Simulation summary

Q: What does MACE-MPA-0+D3(BJ) (machine-learned potential) give for monoclinic scandium gallium nitride (Sc3Ga2N5) [C2/m] ((001) in-plane biaxial strain of -1.5%)?
A: The atomic volume is 10 Å^3/atom.

Q: What does SevenNet-l3i5 (machine-learned potential) give for WC-type vanadium nitride (uniaxial [1-100] strain of +3%)?
A: The atomic volume is 9 Å^3/atom.
Experimentally, unstrained VN (Fm-3m) has a volume of 8.77 Å³/atom (diffraction).

Q: What does SevenNet-l3i5 (machine-learned potential) give for tetragonal Co-Ir-Cu-Al compound CoIrCuAl [I-4m2]?
A: The atomic volume is 13 Å^3/atom.

Q: What does DFT (PBE) give for trigonal hafnium zirconium niobium nitride (HfZrNbN3) [P3m1] ((0001) in-plane biaxial strain of +1.5%)?
A: The atomic volume is 12 Å^3/atom.

Q: What does SevenNet-l3i5 (machine-learned potential) give for trigonal GaAlNAs [P3m1]?
A: The atomic volume is 17 Å^3/atom.

Task: estimate the rigid-ion Morse (force field) result for Mg5ZnO6 [C2/m] (-3% biaxial strain in the (001) plane).
Answer: atomic volume 9 Å^3/atom

Q: What does SCAN give for cubic perovskite rubidium lead bromide?
A: The atomic volume is 41 Å^3/atom.

Task: estimate the PET-OMat-S (machine-learned potential) result for trigonal tantalum molybdenum carbide (Ta3Mo3C4) [P3m1].
Answer: atomic volume 12 Å^3/atom

Task: estimate the DFT (PBEsol) result for hexagonal Ag-Ru compound AgRu [P-6m2].
Answer: atomic volume 15 Å^3/atom

Q: What does PET-OMAD-S (machine-learned potential) give for Ge3Si [P3m1] (+2.4% uniaxial strain along [11-20])?
A: The atomic volume is 22 Å^3/atom.

Q: What does PET-OMat-S (machine-learned potential) give for cubic Na-Li compound NaLi2 [Fd-3m] (P = 2.5 GPa)?
A: The atomic volume is 22 Å^3/atom.

Task: estimate the MACE-MPA-0 (machine-learned potential) result for tetragonal molybdenum nitride (Mo4N3) [I4/mmm].
Answer: atomic volume 11 Å^3/atom